Computed values

Measurements on SiO2 (P42/mnm) find an optical gap of 8.75 eV (single crystal, 290 K, optical absorption threshold). With WC, we obtain for stishovite (silica) (space group P4₂/mnm) a calculated band gap of 5.00 eV.